DFT results

At the HSE level, NaCuZrS$_3$ (Cmcm, #63) shows a calculated min. direct gap of 1.43 eV. In experiments on it, the band gap is 1.4 eV (powder, diffuse reflectance).

According to HSE, Bi2CdSe3Br2 (C2/m) has a calculated min. direct gap of 1.60 eV.